1. CrNbS4, 2D sheet: GGA-PBE mean density of states in a window of roughly ±0.2 eV centred on EF 0.360 states/eV per atom, highest spin magnetic moment among all atomic sites 0.862 Bohr magnetons
2. In4PAs2Sb in Amm2, +1.6% uniaxial strain along [010], other dimensions held: r²SCAN strain energy 2.266 meV/atom, uniaxial stress (tension positive) 1.520 GPa
3. wurtzite CdS: GGA-PBEsol theoretical Eg^dir 1.068 eV [observed: band gap = 2.42 eV (hexagonal)]
4. In2GaAl3N6 in Cm: GGA-PBE electron effective mass m* 0.19 m_0
5. HfTiC in R3m, +1.5% equibiaxial strain in (10-10): GGA-PBEsol ε⊥ (normal to the (10-10) plane) -0.763 %
6. SbBN2 in P-3m1: SCAN theoretical E_gap 1.64 eV
7. WMo3Te8 in P-6m2: HSE06@PBE theoretical E_gap 1.09 eV
8. Na2GeO3 in Cmc21, under biaxial strain of +2.25% in the (001) plane, other dimensions fixed: r2SCAN+D3(BJ) hole effective mass (harmonic mean over directions) 3.444 m_0
9. HfTiN2 in P3m1: vdW-DF-cx mean density of states in a window of roughly ±0.4 eV centred on EF 0.368 states/eV per atom
10. ScGaB2N4 in Amm2: GGA-PBEsol electron effective mass m* 0.58 m_0
11. BaSnCl4 in R-3m: rev-vdW-DF2 electron effective mass m* 0.75 m_0
12. VSnS4, 2D sheet, in-plane uniaxial ε = -1%, ⊥ shortest lattice translation: GGA-PBEsol theoretical E_gap 0.00 eV
13. Li3La in P4/mmm: GGA-PBEsol E_form 0.30 eV per atom
14. GeSi4 in C2/m, +3% uniaxial strain along [010], other dimensions held: GGA-PBE mean nearest-neighbour (NN) spacing 2.388 angstrom, shortest Si–neighbor distance in the first coordination shell 2.376 angstrom, longest Si bond length in the first coordination shell 2.446 angstrom
15. KNbO3 in Pm-3m, +0.75% equibiaxial strain in (001): PET-OMAD-S (machine-learned potential) mean atomic volume 12.8 Å^3/atom [observed: unstrained KNbO3 (P4mm): volume = 12.98 Å³/atom (diffraction)]
16. Hf3MoN2 in Cc: GGA-PBE E_form -1.06 eV per atom
17. high quartz (SiO2): BKS (force field) (remark: doubtful) total energy with respect to the Cm structure -153.4 meV/atom
18. ScInAl2N4 in P3m1, -0.75% equibiaxial strain in (11-20): rSCAN mean atomic volume 12.5 Å^3/atom
19. GeSi3O8 in C2, +0.5% biaxial strain in the (001) plane: GGA-PBE lattice parameter a 7.242 angstrom, cell length b 7.239 angstrom, c-axis lattice parameter 7.105 angstrom, calculated density 2.540 g cm⁻³, mean nearest-neighbour (NN) spacing 1.639 angstrom, shortest Ge–neighbor distance in the first coordination shell 1.753 angstrom
20. NaLiS2 in P3m1, +1.5% biaxial strain in the (0001) plane, other dimensions held: GW (G₀W₀@PBE) theoretical Eg^dir 2.814 eV
21. Mn3Co2IrGe6 in Cmmm: optB88-vdW (remark: doubtful: it includes the strain energy of another functional's geometry) E_form -0.03 eV per atom
22. PtPdSi2 in Pmc21, +2.4% biaxial strain in the (010) plane: GGA-PBE longest Pd bond length in the first coordination shell 2.947 angstrom, ε⊥ (normal to the (010) plane) -2.304 %
23. rock-salt GeSe in Fm-3m: r2SCAN+rVV10 mean atomic volume 21.9 Å^3/atom [observed: GeSe (Pnma): volume = 22.57 Å³/atom (diffraction)]
24. Bi2SSeTe in R3m: PBE0@PBE theoretical Eg^dir 0.771 eV
25. Al3As2Sb in P3m1, +1.5% biaxial strain in the (10-10) plane: DFT-LDA mean atomic volume 24.8 Å^3/atom
26. AgCuZn2 in P4/mmm, +4.5% uniaxial strain parallel to [110]: MACE-MPA-0 (machine-learned potential) mean atomic volume 14.7 Å^3/atom
27. Pd3Ni3GeSi2 in P-6, -3% biaxial strain in the (0001) plane: WC (remark: doubtful) strain energy 13.72 meV/atom
28. Al4P3As in Amm2: r2SCAN+D4 E_form -0.70 eV per atom
29. GaSc2InN4 in I4/mmm: GGA-PBEsol calculated density 6.132 g cm⁻³, mean nearest-neighbour (NN) spacing 2.185 angstrom, lattice parameter a 4.474 angstrom, c-axis lattice parameter 8.941 angstrom, mean Ga-site bond distance (CN = 6) 2.191 angstrom
30. In6P2NAs3 in P31m: GFN1-xTB (tight binding) mean atomic volume 25.2 Å^3/atom
31. rutile FeF2 in P42/mnm, +3.38% [110]/[001] shear strain: MACE-MPA-0 (machine-learned potential) strain energy 1.283 meV/atom, stress in shear 0.943 GPa
32. Zn4S3Se in Pm: mBJ theoretical Eg^dir 3.349 eV